DFT results

Within LAK, B2 OsSi is found to have an average volume per atom of 12.8 Å3/atom. In the lab, OsSi (P213) shows a volume of 13.22 Å³/atom (diffraction).

CuS [P42/mmc] (biaxial ε∥ = +2%, (001) plane) was studied in revPBE, where its average volume per atom equals 19.6 Å3/atom. Experiment gives unstrained CuS (P63/mmc) a volume of 16.82 Å³/atom (55 K, diffraction).

ordered Mg0.5Zn0.5S0.5Se0.5 [P3m1] (+1.6% [0001] uniaxial strain) was studied in GGA-PBEsol, where its average volume per atom equals 22.7 Å3/atom.

Ni was studied in GGA-PBE, where its average volume per atom equals 10.9 Å3/atom. In experiments on it, the volume is 10.94 Å³/atom (293 K, diffraction).

Within GGA-PBEsol, HfTi2Mo3N6 [P3m1] (-0.8% biaxial strain in the (0001) plane) is found to have an average volume per atom of 9.9 Å3/atom.

BrCs [F-43m] was studied in MACE-MPA-0+D3(BJ) (machine-learned potential), where its average volume per atom equals 65.6 Å3/atom.

Ir3O8Ti [C2/m] was studied in SevenNet-l3i5 (machine-learned potential), where its average volume per atom equals 11.0 Å3/atom.

natisite-type Li2O5SiTi was studied in r²SCAN, where its average volume per atom equals 10.1 Å3/atom.

Within GFN1-xTB (tight binding), S2W [P21/c] (-3% [001] uniaxial strain) is found to have an average volume per atom of 16.8 Å3/atom. In experiments on unstrained S2W (R3m), the volume is 17.74 Å³/atom (diffraction).

SiGe5P8 [Pm] was studied in r²SCAN, where its average volume per atom equals 22.8 Å3/atom.

Within CHGNet 0.3.0 (machine-learned potential), ordered Ge0.5Si0.5O2 [C2] (+3% [001] uniaxial strain) is found to have an average volume per atom of 16.9 Å3/atom.

PbSrTi2O6 [Amm2] was studied in GGA-PBE, where its average volume per atom equals 12.7 Å3/atom.

fluorite-type Al2Cu [Fm-3m] was studied in EAM (force field), where its average volume per atom equals 17.0 Å3/atom. As measured, Al2Cu (I4/mcm) has a volume of 14.96 Å³/atom (diffraction).

Within GGA-PBE, BaNi2As2 [C2/m] (-2% biaxial strain in the (001) plane) is found to have an average volume per atom of 20.0 Å3/atom.

Within r²SCAN, delafossite CuInO2 (biaxial ε∥ = +0.75%, (0001) plane) is found to have an average volume per atom of 13.8 Å3/atom. Experimentally, unstrained CuInO2 (R-3m) has a volume of 13.60 Å³/atom (diffraction).

ordered Hf0.5Ti0.5C [R-3m] was studied in r²SCAN, where its average volume per atom equals 11.3 Å3/atom.